DFT results

KLiHgF6 in P312, neutral He interstitial, 27-atom cell by DFT (r2SCAN) -> largest displacement magnitude among host-lattice atoms 0.108 Å
YSc4N5 in I4/m, (100) surface, 14.4 Å film by MS2 -> calculated electronic band gap 0.55 eV
intermetallic MgTaZnSn in P-1, no. 2 by PET-MAD-S 1.6 (machine-learned potential) -> bulk modulus B0 102 GPa
tungsten gallium aluminum germanide W3GaAl3Ge2 in C2, no. 5 by DFT (r2SCAN) -> minimum atomic pair distance r_min 2.588 Å
ruthenium oxide RuO2 in Pa-3, no. 205, aluminum on the ruthenium site (AlRu), 1/8 substitution by DFT (r2SCAN) -> unit cell dimension a 4.818 Å, average distance from the dopant site to its 6 nearest neighbors 1.954 Å, volume change per atom -1.244 %
intermetallic TaWMo5 in I4mm, no. 107, neutral molybdenum vacancy (VMo) (site 4 of 5), 35-atom simulation cell, with respect to the elemental phases by DFT (PBEsol) -> formation enthalpy 3.82 eV
magnesium yttrium sulfide MgY2S3 in P-3m1, no. 164 by PET-OMAD-S (machine-learned potential) (remark: without LO-TO splitting) -> ω_max(Γ) 340 cm-1
Sb2SeTe2 in Pnma, no. 62 by OFR2 -> calculated width of the largest electronic gap close to EF 0.231 eV, calculated E_gap (HOMO-LUMO) 0.231 eV [measured: Sb2SeTe2 (alloy, R-3m): band gap 0.42 eV (98 K, FTIR)]
platinum selenide Pt2Se3 in C2/m, no. 12, neutral selenium vacancy (VSe) (site 2 of 3), 30-atom supercell by DFT-LDA -> average DOS within approximately ±0.4 eV of the Fermi level 0.370 states/eV per atom
indium rhodium fluoride InRhF6 in C2/m, no. 12, 2D sheet, 2-layer slab by HSE06+D3 -> energy of cleavage 0.22 J/m²
silver indium titanium sulfide AgInTiS3 in Cmcm, no. 63 by DFT (r2SCAN) (remark: doubtful: the gap is so narrow that the bands may be crossed or inverted) -> calculated electronic band gap 0.07 eV
WMoS3Se, 2D sheet by r2SCAN+SOC (remark: doubtful) -> CBM depth below vacuum 4.39 eV